Calculated properties

Calculations on MnPtNi6 in Fm-3m (under biaxial strain of +1.2% in the (111) plane) with PBEsol yield a lattice constant a of 7.168 Å, a density of 10.86 g/cm³, a mean distance to the nearest neighbour of 2.519 Å, a shortest distance from Pt to its first shell of neighbours of 2.519 Å, a longest distance from Pt to its first shell of neighbours of 2.550 Å and a strain normal to the (111) plane of -0.689 %.
With PBEsol, we obtain for Fe3Pt2Ni3 in Pmmm a lattice constant a of 3.633 Å, a lattice constant b of 3.665 Å, a lattice constant c of 7.230 Å, a density of 12.66 g/cm³, a mean distance to the nearest neighbour of 2.561 Å and a shortest distance from Pt to its first shell of neighbours of 2.556 Å.
With PBEsol, we obtain for BiSbTe in P3m1 (uniaxially strained by +3% along [1-100]) a lattice constant a of 4.461 Å, a lattice constant c of 17.31 Å, a density of 7.813 g/cm³, a mean distance to the nearest neighbour of 3.031 Å, a shortest distance from Sb to its first shell of neighbours of 2.988 Å and a longest distance from Sb to its first shell of neighbours of 3.184 Å.
With PBE+U, we obtain for GdNb6Sn5 in R-3m a lattice constant a of 5.839 Å and a lattice constant c of 51.94 Å.
With PBEsol, we obtain for Ba2ZrTiO6 in P4/mmm (under 4 GPa pressure) a lattice constant a of 4.074 Å, a lattice constant c of 8.081 Å, a density of 6.310 g/cm³, a mean distance to the nearest neighbour of 2.160 Å, a shortest distance from Ba to its first shell of neighbours of 2.813 Å and a longest distance from Ba to its first shell of neighbours of 2.926 Å.
Calculations on an ultrathin sheet of P2Se3 (diphosphorus triselenide) (uniaxially strained in-plane by -1%, normal to a shortest lattice vector) with PBEsol yield a lattice constant a of 4.286 Å, a lattice constant b of 11.32 Å, a mean distance to the nearest neighbour of 2.285 Å, a height between the outermost atoms of 2.765 Å, a shortest distance from P to its first shell of neighbours of 2.278 Å and a longest distance from P to its first shell of neighbours of 2.313 Å.
Calculations on PtNi3GeSi3 in Pm (under 6 GPa pressure) with PBEsol yield a lattice constant a of 5.199 Å, a lattice constant b of 3.412 Å, a lattice constant c of 5.663 Å, a density of 8.729 g/cm³, a mean distance to the nearest neighbour of 2.299 Å and a shortest distance from Pt to its first shell of neighbours of 2.351 Å.
Calculations on TiGaSb in Fdd2 with PBEsol yield a lattice constant a of 5.260 Å, a lattice constant b of 9.202 Å, a lattice constant c of 8.909 Å, a density of 7.373 g/cm³, a mean distance to the nearest neighbour of 2.732 Å and a shortest distance from Ti to its first shell of neighbours of 2.720 Å.
With PBEsol, we obtain for ordered ZnSe0.5Te0.5 in P3m1 a lattice constant a of 4.132 Å, a lattice constant c of 6.793 Å, a density of 5.577 g/cm³ and a mean distance to the nearest neighbour of 2.488 Å.
With PBEsol, we obtain for ordered Ta0.5Nb0.5N in C2/m (under biaxial strain of +3% in the (001) plane) a lattice constant a of 12.55 Å, a lattice constant b of 3.038 Å, a lattice constant c of 5.064 Å, a density of 11.54 g/cm³, a mean distance to the nearest neighbour of 2.177 Å and a shortest distance from N to its first shell of neighbours of 2.154 Å.
With PBEsol, we obtain for W3MnCo4P4 in Pm (under biaxial strain of +1.6% in the (010) plane) a lattice constant a of 5.887 Å, a lattice constant b of 3.546 Å, a lattice constant c of 6.756 Å, a density of 11.38 g/cm³, a mean distance to the nearest neighbour of 2.280 Å and a shortest distance from Mn to its first shell of neighbours of 2.391 Å.
Calculations on EuZnTe2 in R-3m with PBE yield a lattice constant a of 4.359 Å, a lattice constant c of 21.73 Å, a density of 6.582 g/cm³ and a mean distance to the nearest neighbour of 3.037 Å.
Calculations on Pb2ZrTiO6 (PZT 50/50) in P4mm with PBE yield a lattice constant a of 5.673 Å, a lattice constant c of 4.432 Å, a density of 7.561 g/cm³ and a mean distance to the nearest neighbour of 2.047 Å.
Calculations on cubic perovskite LN with PBEsol yield a lattice constant a of 3.924 Å, a density of 4.064 g/cm³, a mean distance to the nearest neighbour of 2.124 Å and a shortest distance from Nb to another atom of 1.962 Å. Experiment gives LiNbO3 (trigonal, R3c) a density of 4.64 g/cm³ (X-ray density).
Calculations on fluorite cadmium(II) fluoride in Fm-3m (under biaxial strain of -1% in the (111) plane) with PBE yield a lattice constant a of 5.482 Å, a density of 6.066 g/cm³, a mean distance to the nearest neighbour of 2.363 Å, a shortest distance from Cd to its first shell of neighbours of 2.363 Å, a longest distance from Cd to its first shell of neighbours of 2.406 Å and a strain normal to the (111) plane of 1.472 %. Experimentally, unstrained CdF2 (Fm-3m) has a density of 6.382 g/cm³ (293 K). Experimentally, unstrained CdF2 (cubic, Fm-3m) has a = 5.388 Å.
Calculations on Li2S (lithium sulphide) in Fm-3m (under 4 GPa pressure) with PBEsol yield a lattice constant a of 5.510 Å, a density of 1.825 g/cm³, a mean distance to the nearest neighbour of 2.386 Å and a mean distance from the S site to its 8 nearest neighbours of 2.386 Å. In experiments on Li2S (Fm-3m) at ambient pressure, the density is 1.66 g/cm³. In experiments on Li2S (fluorite, Fm-3m) at ambient pressure, a = 5.71 Å (X-ray diffraction).
Calculations on wurtzite boron nitride (uniaxially strained by +1% along [11-20]) with PBEsol yield a lattice constant a of 2.546 Å, a lattice constant c of 4.203 Å, a density of 3.473 g/cm³, a mean distance to the nearest neighbour of 1.560 Å, a shortest distance from B to its first shell of neighbours of 1.560 Å and a longest distance from B to its first shell of neighbours of 1.574 Å. When unstrained BN (wurtzite, P63mc) is measured, a = 2.55 Å (300 K) and the density is 3.49 g/cm³ (296 K).
With PBEsol, we obtain for Ba2LaNbO6 in C2/m (under biaxial strain of -2.4% in the (001) plane) a lattice constant a of 10.18 Å, a lattice constant b of 5.895 Å, a lattice constant c of 6.180 Å, a density of 6.474 g/cm³, a mean distance to the nearest neighbour of 2.166 Å and a shortest distance from Ba to its first shell of neighbours of 2.678 Å.
Calculations on post-perovskite calcium iridate with PBE yield a lattice constant a of 3.215 Å, a lattice constant b of 9.869 Å, a lattice constant c of 7.358 Å, a density of 7.973 g/cm³, a mean distance to the nearest neighbour of 2.090 Å and a shortest distance from O to its first shell of neighbours of 1.997 Å. Measurements on it find a = 3.136, b = 9.883, c = 7.299 Å (293 K, diffraction, on the paper's own axes).
Calculations on SrAl6HfO12 in C2 (+0.75% biaxial strain in the (001) plane) with PBE yield a lattice constant a of 10.44 Å, a lattice constant b of 9.201 Å, a lattice constant c of 5.896 Å, a density of 3.994 g/cm³, a mean distance to the nearest neighbour of 1.813 Å and a shortest distance from O to its first shell of neighbours of 1.705 Å.
Calculations on Li8SiGeO8 in Amm2 (-1.6% uniaxial strain along [010]) with PBEsol yield a lattice constant a of 5.989 Å, a lattice constant b of 7.545 Å, a lattice constant c of 7.334 Å, a density of 2.848 g/cm³, a mean distance to the nearest neighbour of 1.804 Å and a shortest distance from Si to its first shell of neighbours of 1.646 Å.
Calculations on CrMoN2 in P-3m1 (under biaxial strain of +1.5% in the (0001) plane) with PBE (remark: doubtful) yield a lattice constant a of 2.837 Å, a lattice constant c of 5.354 Å, a density of 7.830 g/cm³, a mean distance to the nearest neighbour of 2.086 Å, a shortest distance from N to its first shell of neighbours of 2.056 Å and a longest distance from N to its first shell of neighbours of 2.177 Å.
Calculations on Zr3Ti4N7 in R3m (uniaxially strained by +1.5% along [0001]) with PBE yield a lattice constant a of 3.106 Å, a lattice constant c of 54.13 Å, a density of 6.204 g/cm³, a mean distance to the nearest neighbour of 2.192 Å, a shortest distance from Zr to its first shell of neighbours of 2.268 Å and a longest distance from Zr to its first shell of neighbours of 2.274 Å.
With PBE, we obtain for PbSiGe6 in Amm2 (uniaxially strained by +0.8% along [010]) a lattice constant a of 4.143 Å, a lattice constant b of 8.398 Å, a lattice constant c of 11.81 Å, a density of 5.422 g/cm³, a mean distance to the nearest neighbour of 2.526 Å and a shortest distance from Si to its first shell of neighbours of 2.522 Å.